Q: What does EAM (force field) give for Fe3Co2Ni (P4/mmm)?
A: The compression modulus is 166 GPa.

Q: What does PET-MAD-S 1.6 (machine-learned potential) give for aluminum orthotantalate (C2/m)?
A: The cell volume per atom is 11.7 Å³/atom.
Experiment gives it a volume of 11.73 Å³/atom (diffraction).

Task: estimate the MACE-MPA-0 (machine-learned potential) result for ordered Na0.5Li0.5CuSe (P4mm) (uniaxial strain ε = -1.5% along [001]).
Answer: cell volume per atom 18.2 Å³/atom

Q: What does DFT (PBE) give for BaCd2PAs (P4mm)?
A: The ΔHf is -0.52 eV atom⁻¹.

Task: estimate the HSE03 result for ordered Al2Hf0.5Ti0.5O5 (Amm2).
Answer: calculated band-gap energy 4.51 eV

Task: estimate the PBE+D3(BJ) result for HfSSe (P3m1).
Answer: a-axis lattice constant 3.655 Å, lattice parameter c 5.926 Å, volumetric mass density 7.012 g/cc and average nearest-neighbor distance 2.579 Å

Q: What does DFT-LDA give for Lu2GaScS6 (P-6m2)?
A: The average electron effective mass is 0.33 mₑ.

Task: estimate the DFT (PBE) result for B2NAs (P-4m2) (uniaxial strain ε = -0.5% along [001]).
Answer: calculated band-gap energy 0.00 eV